According to GGA-PBEsol, TaNbO4 [Pmmm] (+0.5% uniaxial strain along [010]) has a volume of 11.6 Å³/atom. According to PET-OMAD-S (machine-learned potential), MgAg<sub>2</sub>Sc [Fm-3m, #225] (-1.2% biaxial strain in the (110) plane) has a volume of 18.1 Å³/atom. At the rev-vdW-DF2 level, MoSi2-type AlAu<sub>2</sub> shows a volume of 16.6 Å³/atom. At the LAK level, CaF2-type Ga<sub>2</sub>Pt shows a volume of 18.0 Å³/atom. As measured, it has a volume of 17.21 Å³/atom (diffraction). At the GGA-PBE level, A15 IrV<sub>3</sub> [Pm-3n, #223] shows a volume of 13.7 Å³/atom. When it is measured, the volume is 13.70 Å³/atom (diffraction). At the GGA-PBEsol level, Nb<sub>2</sub>Ti<sub>2</sub>HfN<sub>5</sub> [R-3m, #166] (+2.4% uniaxial strain along [11-20]) shows a volume of 10.3 Å³/atom. At the PET-OMat-S+D3(BJ) (machine-learned potential) level, WSeTe [P63mc] (+0.75% biaxial strain in the (0001) plane) shows a volume of 22.3 Å³/atom. According to GGA-PBEsol, NbZrPb<sub>2</sub>O<sub>6</sub> [P4mm, #99] (+2.4% biaxial strain in the (001) plane) has a volume of 14.2 Å³/atom. At the PBE+D3(BJ) level, CdSiN2 [P-6m2] shows a volume of 14.3 Å³/atom. At the PBE+D3(BJ) level, Sn<sub>5</sub>CdO<sub>6</sub> [Pm, #6] (at 2.5 GPa) shows a volume of 16.1 Å³/atom. According to GGA-PBE, GeO2 [Pccn] (+4.5% biaxial strain in the (001) plane) has a volume of 17.2 Å³/atom. Experiment gives unstrained GeO2 (P42/mnm) a volume of 9.20 Å³/atom (diffraction). At the r²SCAN level, Zn<sub>3</sub>CdMgO<sub>5</sub> [R3m, #160] shows a volume of 12.7 Å³/atom.